First-principles data

At the r2SCAN+rVV10 level, MnRuAs (#189) shows a volume per atom of 15 Å3/atom. Experiment gives it a volume of 14.76 Å³/atom (diffraction). According to r2SCAN, monoclinic Sr2MnWO6 (P2_1/c) has a highest magnetic moment on any atom of 4.12 μB, a saturation magnetization of 0.00 T and a lowest energy among non-FM spin configurations, referenced to FM of -20.8 meV per magnetic atom. As measured, it has an ordered moment of 4.54 μB (for Mn, 2.4 K, neutron powder diffraction). According to r2SCAN+D4, aluminum oxyfluoride (#59) has a ρ of 3.50 g/cm³ and a signed distance to the hull of all other phases (positive above) of 74 meV per atom. At the r2SCAN level, In<sub>2</sub>AlN<sub>3</sub> (#186) shows a volume per atom of 14 Å3/atom. At the r2SCAN+U level, Rb3NiO2(O2)2 (P-1) shows a ρ of 3.45 g/cm³ and a signed distance to the hull of all other phases (positive above) of 30 meV per atom. According to r2SCAN, NaRh<sub>6</sub>Zn<sub>4</sub>Sn (#139) has a volume per atom of 14 Å3/atom. According to r2SCAN+D4, Au5BrCl4 (C2/m) has a ΔE<sub>f</sub> of -0.3 eV/atom. At the r2SCAN level, Ti4TcSi3 (I4/mcm) shows a ΔE<sub>f</sub> of -0.8 eV/atom. At the r2SCAN+rVV10 level, Ag<sub>2</sub>PdF<sub>6</sub> (#162) shows a ρ of 5.78 g/cm³, a signed distance to the hull of all other phases (positive above) of -37 meV per atom and a cohesive energy E<sub>c</sub> of 3.23 eV/atom. According to r2SCAN+U, LiWF<sub>4</sub> (#65) has a ρ of 6.10 g/cm³. At the r2SCAN+rVV10 level, CaRuSi (#129) shows a ΔE<sub>f</sub> of -0.7 eV/atom. According to r2SCAN, AgSnF<sub>6</sub> (#2) has a volume per atom of 15 Å3/atom. As measured, it has a volume of 14.73 Å³/atom (diffraction). According to PBEsol, LaB<sub>2</sub>O<sub>4</sub>Cl (#2) has a volume per atom of 13 Å3/atom. In experiments on it, the volume is 13.53 Å³/atom (diffraction). According to HSE06, CsAgBr<sub>2</sub> (#119) has a calculated direct gap E<sub>g</sub>^dir of 3.71 eV. At the r2SCAN+U level, CoFeF<sub>6</sub> (#102) shows a ΔE<sub>f</sub> of -2.3 eV/atom. According to r2SCAN+U, Ni2Fe2Tc2O9 (P-3c1) has a highest magnetic moment on any atom of 3.88 μB, a saturation magnetization of 0.00 T and a lowest energy among non-FM spin configurations, referenced to FM of -177 meV per magnetic atom. According to HSE06, AlSb<sub>2</sub>Te<sub>2</sub>Cl<sub>4</sub> (#2) has a calculated direct gap E<sub>g</sub>^dir of 1.42 eV. According to DD-r2SCANH, Ca<sub>2</sub>C (#225) has a calculated energy band gap of 0.9 eV. At the r2SCAN level, EuTaCN (#160) shows a magnetic moment per atom of 0.0 μB/atom. At the r2SCAN level, sodium fluoride (#63) shows a volume per atom of 12 Å3/atom. In the lab, NaF (Fm-3m) shows a volume of 12.44 Å³/atom (303 K, diffraction). According to r2SCAN, Cu<sub>3</sub>Mg<sub>2</sub>V<sub>2</sub>O<sub>10</sub> (#164) has a volume per atom of 17 Å3/atom. According to r2SCAN, gallium(III) telluride (#9) has a magnetic moment per atom of 0.0 μB/atom. According to r2SCAN, GdTi<sub>2</sub>B<sub>6</sub> (#191) has a B<sub>0</sub> of 219 GPa. According to r2SCAN+rVV10, FeRhSb<sub>5</sub>Se (#1) has a ΔE<sub>f</sub> of -0.2 eV/atom. According to BEEF-vdW, Cu2SiO4 (I41/a) has a magnetic moment per atom of 0.0 μB/atom. At the r2SCAN+U level, FeS<sub>2</sub>O<sub>6</sub>F<sub>2</sub> (#1) shows a ΔE<sub>f</sub> of -1.7 eV/atom. At the the learned potential PET-OMATPES, at its own relaxed structure and not DFT's level, BaFe2Ti2O8 (C2/m) shows an equilibrium volume predicted by a machine-learned interatomic potential of 11.22 Å3/atom, a MLIP formation energy (MLIP-relaxed structures) of -2.659 eV/atom and a MLIP energy above competing phases (MLIP-relaxed structures) of 36 meV per atom. According to a learned potential, on a structure that the potential relaxed and DFT didn't, CsFeO<sub>3</sub> (#57) has a MLIP-relaxed volume (no DFT relaxation) of 18.41 Å3/atom, a ΔE<sub>f</sub> with both energy and relaxation from an ML potential instead of DFT of -1.352 eV/atom and an energy relative to competing phases from a machine-learning potential, on a geometry optimized with the potential but not with DFT of 151 meV per atom. At the PBE level, HoAl<sub>3</sub>C<sub>3</sub> (#194) shows a shear modulus of 137.2 GPa and a tensile modulus of 320 GPa. At the r2SCAN+rVV10 level, BaPb<sub>2</sub>Cl<sub>6</sub> (#159) shows a volume per atom of 26 Å3/atom. According to PBE, Mn<sub>6</sub>Pd<sub>6</sub>Ge<sub>5</sub> (#189) has a ΔE<sub>f</sub> of -0.2 eV/atom. According to r2SCAN, CrMnP (#189) has a ΔE<sub>f</sub> of -0.5 eV/atom.